First-principles data

## Mn4FeNi3 (Pmmm)
DFT-PBEsol results
volume: 11.5 Å³ per atom

## trigonal GaVGe (P3112, trigonal)
DFT-PBEsol results
density: 7.469 g/cm³
mean distance to the nearest neighbour: 2.574 Å
lattice constant a: 4.767 Å
lattice constant c: 6.551 Å
mean distance from the Ga site to its 10 nearest neighbours: 2.689 Å

## rhombohedral GaCu2AuSc4 (R-3m, rhombohedral)
MACE-MPA-0 (machine-learned potential) results
formation energy: -0.51 eV per atom

## monoclinic TiPbAs2O8 (C2/m, monoclinic)
DFT (r2SCAN) results
onset of strong absorption (10 per μm): 3.372 eV
reflectance at 589 nm: 13.74 %
refractive index at 589 nm: 2.178
extinction coefficient at 589 nm: 0.000
refractive index at 193 nm: 2.158
extinction coefficient at 193 nm: 1.238

## trigonal In3Ni2 (P-3m1, trigonal), under uniaxial strain of +1.2% in the [0001] direction
DFT-PBEsol results
remark: doubtful
energy relative to the unstrained cell: 1.256 meV/atom

## BF2 (P21/c), at 0.5 GPa
HSE06+D3 results
longest distance from B to its first shell of neighbours: 1.328 Å
change in volume: -4.362 %

## orthorhombic chlorine (Cl) (Cmce, orthorhombic), at p = 3 GPa
HSE06+D3 results
lowest optical phonon at the zone centre (negative if imaginary): 51.85 cm⁻¹

## rhombohedral TiAl2BaO6 (R3, rhombohedral), ordered R3 structure with 33% unlike-atom pairs
DFT (r2SCAN) results
formation energy: -3.26 eV per atom

## Ge2S3Se, sheet
DFT (r2SCAN) results
electron affinity: 5.74 eV

## CdHg2ZnTe4 (R3m)
MACE-MPA-0 (machine-learned potential) results
volume: 35.1 Å³ per atom

## tetragonal CoPtSr2Si2 (P-4m2, tetragonal)
optB88-vdW results
remark: doubtful: it relaxed to a cell whose proportions differ from the given one's by over 8%
volume: 22.7 Å³ per atom

## TaSbRh6 (P4/mmm), -1.2% uniaxial strain along [110]
hybrid DFT (HSE06) results
density of states within about 0.2 eV of the Fermi level: 0.399 states/eV per atom
energy relative to the unstrained cell: 2.609 meV/atom
uniaxial stress, positive in tension: -4.938 GPa

## trigonal In4Pd6AgAu (P3m1, trigonal)
mBEEF results
reflectance at 589 nm: 61.53 %
refractive index at 589 nm: 1.646
extinction coefficient at 589 nm: 3.181
refractive index at 193 nm: 1.478
extinction coefficient at 193 nm: 1.659

## monoclinic Sn2HfS5Se (Cm, monoclinic)
r²SCAN+rVV10 results
electron effective mass: 0.91 electron masses

## monoclinic ordered GaTe0.25Se0.75 (Cm, monoclinic), under uniaxial strain of +1.6% in the [010] direction
r²SCAN+D3(BJ) results
lattice constant a: 13.22 Å
lattice constant b: 7.790 Å
lattice constant c: 9.199 Å
density: 5.068 g/cm³
mean distance to the nearest neighbour: 2.468 Å
shortest distance from Te to its first shell of neighbours: 2.624 Å

## hexagonal palladium(II) sulfide (PdS) (P63/mmc, hexagonal)
BEEF-vdW results
volume: 16.9 Å³ per atom
expt.: PdS (P42/m): volume = 17.08 Å³/atom (diffraction)

## monoclinic Be2Si2P3Bi (C2, monoclinic)
DFT (LDA) results
remark: doubtful: the gap is so narrow that the bands may be inverted
electron effective mass: 0.22 electron masses

## triclinic C6H11NSe5 (P1, triclinic), at p = 6 GPa
HSE06+D3 results
calculated band gap: 1.90 eV

## monoclinic ordered Sn0.375Ge0.625Se (Cm, monoclinic)
PET-MAD-S 1.6 (machine-learned potential) results
remark: doubtful: it relaxed to a cell whose proportions differ from the given one's by over 8%
shear modulus (Hill average): 20.13 GPa
Young's modulus (Hill average): 49.61 GPa
Poisson's ratio (Hill average): 0.232
longitudinal speed of sound in a polycrystal: 3.233 km/s
transverse speed of sound in a polycrystal: 1.910 km/s
elastic Debye temperature: 214.3 K

## orthorhombic AlNiRhMn (Pmmm, orthorhombic), at the lattice parameters of MnRhNiGa
DFT (LDA) results
density of states within about 0.2 eV of the Fermi level: 0.446 states/eV per atom
mean Fermi velocity: 4.016 10⁵ m/s
spin polarisation near the Fermi level: 11.42 %
largest spin moment on one atom: 3.341 μB
magnetocrystalline anisotropy (positive for an easy axis): -0.102 meV/atom
magnetocrystalline anisotropy per volume (positive for an easy axis): -1.334 MJ/m³

## trigonal CrHfCN (P3m1, trigonal)
DFT (r2SCAN) results
remark: not the ground state
calculated band gap: 0.00 eV

## tetragonal Ag2CaSe4 (I41/a, tetragonal), at p = 3 GPa
DFT (r2SCAN) results
density of states within about 0.4 eV of the Fermi level: 0.297 states/eV per atom

## rhombohedral In5N4P (R3m, rhombohedral)
MS1 results
density of states within about 0.2 eV of the Fermi level: 0.065 states/eV per atom

## TaTi2Se4Te2 (P3m1), +2% biaxial strain in the (0001) plane, other dimensions held
rev-vdW-DF2 results
remark: doubtful: the average over energy may be far from the value at the Fermi level itself, and can even change the other way
density of states within about 0.2 eV of the Fermi level: 0.858 states/eV per atom

## TlCaSbCl6 (P312), on the lattice of CsCaSbCl6
DFT (r2SCAN) results
hole mass (harmonic mean over directions): 2.264 m_e

## monoclinic Fe2Ru2V3 (C2/m, monoclinic), magnetic configuration: parallel
DFT-PBEsol results
volume: 12.3 Å³ per atom

## monoclinic ReWS2Te2 (Cm, monoclinic), at p = 4 GPa
HSE06+D3(BJ) results
calculated band gap: 0.00 eV

## rhombohedral Cu3LiNa2Ge6 (R32, rhombohedral)
hybrid DFT (HSE06) results
calculated band gap: 0.00 eV

## C8H6O2 (P21/c)
rVV10 results
formation energy: -0.20 eV per atom

## rhombohedral Hf2Ti3Cr2N7 (R3m, rhombohedral)
r²SCAN+rVV10 results
volume: 9.9 Å³ per atom

## tetragonal Ag8Ge (I4/mmm, tetragonal), at the lattice parameters of Pd8Ge
PET-MAD-S 1.6 (machine-learned potential) results
elastic constant C44: 89.06 GPa
Poisson's ratio (Hill average): 0.368
longitudinal speed of sound in a polycrystal: 4.840 km/s
transverse speed of sound in a polycrystal: 2.213 km/s
elastic Debye temperature: 302.4 K

## orthorhombic AlFe2Ge (Fmm2, orthorhombic)
DFT-PBEsol results
volume: 11.4 Å³ per atom